According to r²SCAN-L, tetragonal SiTe<sub>2</sub> (I4/mcm, No. 140) has an average volume per atom of 27.0 A^3/atom.
According to DFT (r2SCAN), monoclinic Sr<sub>4</sub>NbSb<sub>3</sub>O<sub>14</sub> (Cm, No. 8) ((001)-plane biaxial strain: +2%) has an average volume per atom of 14.4 A^3/atom.
In experiments on unstrained LiTaO3 (R3c), the band gap is 4.7 eV. At the rVV10 level, ferroelectric LiTaO<sub>3</sub> (R3c, No. 161) (uniaxially strained by +2% along [1-100]) shows a calculated band-gap energy of 3.80 eV.
According to BEEF-vdW, monoclinic Pd<sub>2</sub>Cd (C2/m, No. 12) (constrained to the Pd<sub>2</sub>In lattice) has an electronic density of states near the Fermi level (within about 0.2 eV) of 0.414 states/eV per atom.
At the PBEsol+SOC level, CsEuTe2 (P63/mmc) (+2.4% uniaxial strain along [0001], other dimensions held) shows an electronic density of states near the Fermi level (within about 0.2 eV) of 1.432 states/eV per atom, a largest local spin magnetic moment μ<sub>spin</sub> of 6.321 μ_B and a magnitude of the largest atomic orbital magnetic moment of 0.627 μ_B.
According to DFT (r2SCAN), orthorhombic Sr<sub>2</sub>Cr<sub>3</sub>O<sub>5</sub> (Cmmm, No. 65) has a ρ of 4.847 g/cm³, a ⟨d<sub>NN</sub>⟩ of 2.128 angstrom, a unit cell dimension a of 4.004 angstrom, a unit-cell parameter b of 20.12 angstrom, a cell length c of 3.498 angstrom and a mean bond length between the Cr site and its 4 nearest neighbours of 2.000 angstrom.
According to DFT (PBEsol), MnNi2 (Immm) (remark: not the ground state) has a ΔE<sub>f</sub> of 0.00 eV per atom.
According to rev-vdW-DF2, gray As (R-3m) (at 0.5 GPa) has an electronic density of states near the Fermi level (within about 0.2 eV) of 0.070 states/eV per atom.
At the LDA (VWN) level, monoclinic ZrPtSe<sub>4</sub> (P2/m, No. 10) (remark: doubtful: the gap is so narrow that the bands may be crossed or inverted) shows a calculated smallest direct gap of 0.391 eV.
When GeTe (distorted rock salt, R3m) at ambient pressure is measured, the band gap is 0.6 eV. At the DFT (r2SCAN) level, cubic GeTe (Fm-3m, No. 225) (under 2 GPa pressure) (remark: doubtful: the gap is so narrow that the bands may be crossed or inverted) shows a calculated band-gap energy of 0.04 eV.
According to DFT (LDA), HfZr4Zn (P4/mmm) has an average volume per atom of 20.0 A^3/atom.
At the DFT (PBEsol) level, PdCu2Ag (P4/mmm) shows a bulk modulus B<sub>0</sub> of 162 GPa.
According to vdW-DF2, trigonal ZnBi<sub>2</sub> (P-3m1, No. 164) has a ⟨v<sub>F</sub>⟩ of 6.566 10⁵ m/s, a Hill shear modulus of 10.58 GPa, an E<sub>VRH</sub> of 27.15 GPa, an elastic modulus C<sub>11</sub> of 41.09 GPa, an elastic modulus C<sub>12</sub> of 10.90 GPa and an elastic modulus C<sub>13</sub> of 14.08 GPa.
According to N12, KGa6 (Pm-3m) has a ΔE<sub>f</sub> of 0.08 eV per atom.
In experiments on unstrained CdTe (sphalerite, F-43m), the band gap is 1.5 eV (at Γ). At the DFT (PBEsol) level, tetragonal CdTe (P4<sub>2</sub>/mnm, No. 136) (strained +3.38% in shear between [001] and [110]) shows a calculated band-gap energy of 0.77 eV.
At the AM05 level, LiY2Cu2 (P4/mbm) (at 4 GPa) (remark: doubtful) shows an electronic density of states near the Fermi level (within about 0.2 eV) of 0.796 states/eV per atom.
At the OFR2 level, orthorhombic TiNiSi (Pnma, No. 62) (uniaxially strained by +2% along [100]) shows an electronic density of states near the Fermi level (within about 0.4 eV) of 0.520 states/eV per atom.
According to DFT (LDA), K2ScRuO6 (Fm-3m) has a ν<sub>VRH</sub> of 0.259, a polycrystalline longitudinal elastic wave velocity v<sub>l</sub> of 8.066 km/s, a polycrystalline transverse sound velocity of 4.601 km/s and a θ<sub>D</sub> from the mean sound velocity of 663.4 K.
At the HSE06+D3 level, orthorhombic CS<sub>2</sub> (Cmce, No. 64) ((001)-plane biaxial strain: -0.8%) shows an absorption edge at α = 10 μm⁻¹ of 4.336 eV, a power reflection coefficient at 589 nm of 11.37 %, a real refractive index (589 nm) of 2.017, a k at 589 nm of 0.000, a real refractive index (193 nm) of 0.060 and a k at 193 nm of 0.582.
According to DFT (PBEsol), tetragonal ZnLuAlSe<sub>4</sub> (I-4, No. 82) (under 4 GPa pressure) has a calculated smallest direct gap of 1.868 eV.
At the DFT (r2SCAN) level, monoclinic PbTi<sub>3</sub>O<sub>7</sub> (P2<sub>1</sub>/m, No. 11) (uniaxially strained by -3% along [010]) shows a calculated smallest direct gap of 2.606 eV.
According to G0W0+BSE, trirutile-type Li<sub>2</sub>TiF<sub>6</sub> has a binding energy E<sub>b</sub> of the lowest-energy direct exciton of 3.179 eV, an optical gap (lowest bright exciton) of 7.097 eV and a refractive index at 589 nm including excitonic effects of 1.515.
According to PBEsol+D3(BJ), orthorhombic Al<sub>2</sub>PAs (Pmn2<sub>1</sub>, No. 31) (+2.4% uniaxial deformation along [010], cell otherwise fixed) has an effective mass of electrons of 0.32 m₀.
At the rVV10 level, C6Cl2N2S4 (P21/c) (at 2 GPa) shows a calculated smallest direct gap of 0.746 eV.
According to hybrid DFT (HSE06), tetragonal BeCo<sub>2</sub>Si (P4/mmm, No. 123) (remark: without LO-TO splitting) has a highest-frequency Γ mode without LO–TO splitting of 552 cm-1.
According to DFT (r2SCAN), cubic ScNi<sub>4</sub>Zn (F-43m, No. 216) ((001)-plane biaxial strain: +0.75%) has a ρ of 7.611 g/cm³, a ⟨d<sub>NN</sub>⟩ of 2.483 angstrom, a minimum first-shell distance around Zn of 2.755 angstrom, a longest center-to-vertex distance in the Zn coordination polyhedron of 2.903 angstrom and a lattice strain perpendicular to the (001) planes of -0.740 %.
At the DFT (PBEsol) level, triclinic AlSb<sub>2</sub>Se (P-1, No. 2) (constrained to the InSb<sub>2</sub>Se lattice) shows a calculated smallest direct gap of 0.576 eV.
According to MS1, RaSnCl6 (R-3) has a calculated band-gap energy of 3.22 eV.
When HfB2 (P6/mmm) is measured, the volume is 9.90 Å³/atom (diffraction). According to CHGNet 0.3.0 (machine-learned potential), hexagonal HfB<sub>2</sub> has an average volume per atom of 10.0 A^3/atom.
At the HSE06+BSE level, hexagonal MgZnSSe (P6<sub>3</sub>mc, No. 186) shows a median optical transition energy of 5.850 eV.
At the DFT (r2SCAN) level, hexagonal K<sub>4</sub>Na<sub>2</sub>SbBi (P-6m2, No. 187) (uniaxially strained by -1.2% along [1-100]) shows an average volume per atom of 38.2 A^3/atom.
According to PET-OMat-S (machine-learned potential), Cu6InSn (P-6m2) (-1.5% biaxial strain in the (0001) plane) has an average volume per atom of 14.1 A^3/atom.